CrFe3P2 (Pm)
functional: PBE
magnetic moment: 0.15 μB per atom

FeTe (Fm-3m)
functional: SCAN
remark: not the ground state
magnetic moment: 1.65 μB per atom

Fe3Pt3PdNi5 (Pm)
functional: r²SCAN
magnetic moment: 1.29 μB per atom

Co2RhPt (P3m1), on the lattice of Ru2RhPt
functional: PBE
magnetic moment: 1.11 μB per atom

Ca2MnB6O12 (R-3)
functional: PBE+U
magnetic moment: 0.24 μB per atom

NiPd (R-3m), on the lattice of NiFe
functional: LAK
magnetic moment: 0.52 μB per atom

MnCo3 (R-3m), biaxially strained by -1% in the (0001) plane
functional: PBEsol
magnetic moment: 1.96 μB per atom
experiment: unstrained Co0.75Mn0.25 (alloy, Fm-3m): saturation moment per atom 0.5 μB (magnetisation)

MnPd2Li (Fm-3m), in the unit cell of MnPd2Sb
functional: PBE+D2
magnetic moment: 1.16 μB per atom

In2Ga3TiSb6 (Pmm2)
functional: PBE
magnetic moment: 0.08 μB per atom

Ag2CoO2 (R-3m)
functional: PBE
magnetic moment: 0.04 μB per atom

KFeF3 (potassium iron(II) fluoride) (P4/mmm), at a pressure of 1.5 GPa
functional: r²SCAN
magnetic moment: 0.00 μB per atom

manganese metagermanate ilmenite
functional: r2SCAN+rVV10
magnetic moment: 0.00 μB per atom

MnSe (R-3m), -0.75% biaxial strain in the (0001) plane
functional: PBEsol
magnetic moment: 0.00 μB per atom

VSe2 (vanadium diselenide), 2D form
functional: PBEsol
remark: doubtful
magnetic moment: 0.18 μB per atom

CoPdNi (P3m1)
functional: PBE
magnetic moment: 0.93 μB per atom

TiVP2 (Imm2), biaxially strained by +0.8% in the (010) plane
functional: PBEsol
remark: doubtful: the smearing may have much effect on the result
magnetic moment: 0.00 μB per atom

VSiC2 (P3m1), on the lattice of NbSiC2
functional: PBEsol
magnetic moment: 0.18 μB per atom

Mn2SSe (C222), [001]–[100] shear strain: +1.12%
functional: TPSS
magnetic moment: 0.00 μB per atom

ZrNbMn (Imma), -1.6% uniaxial deformation along [001]
functional: PBE
magnetic moment: 0.08 μB per atom

NaFeMnO4 (Imma), +1.5% uniaxial deformation along [001]
functional: PBE
magnetic moment: 0.26 μB per atom

Mg2CdFeO4 (P4/mmm), at a pressure of 2.5 GPa
functional: PBE
magnetic moment: 0.38 μB per atom

Ba2CaOsO6 (Fm-3m), at 3 GPa
functional: r²SCAN
magnetic moment: 0.20 μB per atom

Li2ScMnF7 (Imma)
functional: PBE+U
magnetic moment: 0.00 μB per atom

BaCr2Sb2S (P4/mmm), in the unit cell of BaTi2Sb2S
functional: PBEsol
magnetic moment: 1.16 μB per atom